Formula	Symmetry	Case	Method	Computed electronic band gap [eV]	experiment
LiC2HO2	P-1	uniaxial strain ε = -1.5% along [100]	DFT-PBEsol	3.07	-
Sn2Pb2S2TeSe	Pm	-1.2% uniaxial strain along [100]	GLLB-SC	1.22	-
LaSe2	Immm	+1.5% biaxial strain in the (010) plane	DFT-r2SCAN	1.30	LaSe2 (P21/c): band gap 1.06 eV (film, optical transmission)
FrK2H3	P-3m1	-	r²SCAN+rVV10	2.65	-
BaAg2SnS3Se	P1	-	PBEsol+D3(BJ)	0.39	-
ordered SnSe0.25Te0.75	R-3m	in the Pb4SeTe3 lattice	DFT-HSE06	0.35	-
RuCu2Al	F-43m	-	DFT-HSE06	0.00	-
Cs2SrF4	I4/mmm	(001)-plane biaxial strain: +0.5%	HISS+SOC	8.58	-
Ti2W	I4/mmm	(001)-plane biaxial strain: +3%	HISS	0.00	-
gallium oxychloride	Pmmn	-	rVV10	3.13	-
NaSc2NbO6	R3	-	DD-PBE0	5.94	-
CoCu	P63/mmc	-	HSE12	0.00	-
AcZn2PN4	I-42m	(100)-plane biaxial strain: +1.5%	DFT-HSE06	2.58	-
AlB4N3P2	R3m	-3% biaxial strain in the (0001) plane	DFT-r2SCAN	0.00	-
ruthenium diboride	Pmmn	+1% biaxial strain parallel to (100), zero out-of-plane strain	DFT-HSE06	0.00	unstrained RuB2 (orthorhombic layered, puckered boron honeycomb, Pmmn): band gap 0 eV (metallic, no gap)
CaAg2	Imma	(010)-plane biaxial strain: +3%	HISS	0.00	-
CdZnGe2As4	I-4	-	DFT-r2SCAN	0.32	-
Na4Be4AsP3	I4mm	at p = 9 GPa	HSEsol	2.11	-
LaAgN	P4/nmm	-	HISS	0.00	-
BaIn2O4	P21/m	-	HISS+SOC	4.74	BaIn2O4 (monoclinic, P21/c): band gap 2.8 eV (powder, diffuse reflectance)
TiP-type zirconium monoarsenide	-	at p = 5 GPa	DFT-r2SCAN	0.00	ZrAs (P63/mmc) at ambient pressure: band gap 0 eV (metallic, no gap)
Bi2N	I41/amd	-	WC	0.00	-
Mg2ZrO4	Pbam	in the Mg2TiO4 lattice	DFT-HSE06	5.36	-
barium metatantalate	P4/mmm	-	LC-ωPBE	9.04	BaTa2O6 (orthorhombic): band gap 4.1 eV